Computed values

heazlewoodite (nickel subsulfide)
functional: r2SCAN0
volume: 15.5 Å³/atom
measured: volume = 13.60 Å³/atom (diffraction)

alpha-tin monoxide
functional: vdW-DF-cx
volume: 17.2 Å³/atom
measured: volume = 18.13 Å³/atom (296 K, diffraction)

potassium sulfate (K2SO4) (space group Pnma, No. 62)
functional: PBE0
formation energy: -1.95 eV/atom
measured: formation enthalpy = -1438 kJ/mol (orthorhombic)

chalcostibite copper antimony disulfide
functional: r2SCANh
lattice constant a: 6.067 Å
lattice constant b: 3.789 Å
lattice constant c: 14.606 Å
measured: a = 6.018, b = 3.796, c = 14.495 Å (diffraction, on the paper's own axes)

strontium hexaferrite (SrFe12O19)
functional: LAK
spin moment of Fe: 3.92 μB
spin moment of O: 0.44 μB

Th3P4-type La3Te4
functional: r2SCAN
cohesive energy: 4.84 eV per atom

CdI2-type TiCl2 (space group P-3m1)
functional: PBE+D3
volume: 19.1 Å³/atom

mullite-type Bi2Ga4O9
functional: HSE06
computed least direct gap: 4.39 eV
measured: band gap = 2.75 eV (powder)

GeLi2PbS4 (space group I-42m, No. 121)
functional: vdW-DF-cx
volume: 20.5 Å³/atom

D022 Pt3V
functional: optB88-vdW
spin moment of V: 0.91 μB
spin moment of Pt: 0.05 μB
measured: Pt3V (phase not stated): ordered moment = 1 μB (for V, 1.7 K, atomically ordered)

thallium arsenic selenide (Tl3AsSe3) (space group R3m, No. 160)
functional: r2SCAN+rVV10
lattice constant a: 9.901 Å
lattice constant c: 7.114 Å
measured: a = 9.87, c = 7.094 Å (single crystal)

Bi2O6Sr (space group P-31m, No. 162)
functional: r2SCAN
cohesive energy: 4.06 eV per atom

rhombohedral cesium germanium chloride
functional: vdW-DF-cx
formation energy: -1.52 eV/atom

lutetium manganite (LuMnO3) (space group P6_3cm, No. 185)
functional: r2SCAN+rVV10
isotropic shear modulus: 80.3 GPa
isotropic Young's modulus: 210 GPa
isotropic Poisson's ratio: 0.307
elastic constant C11: 244 GPa
elastic constant C12: 131 GPa
elastic constant C13: 136 GPa

nickel orthosilicate (Ni2SiO4) (space group Fd-3m, No. 227)
functional: r2SCAN+rVV10
volume: 9.2 Å³/atom
measured: volume = 9.30 Å³/atom (296 K, diffraction)

body-centered tetragonal indium
functional: BEEF-vdW
longitudinal speed of sound: 2.26 km/s
transverse speed of sound: 0.670 km/s
Debye temperature: 71.4 K
measured: longitudinal speed of sound = 2460 m/s (tetragonal, 293 K), transverse speed of sound = 710 m/s, or 0.71 km/s (A6 (tetragonal)), Debye temperature = 108 K (tetragonal, 0 K, calorimetric)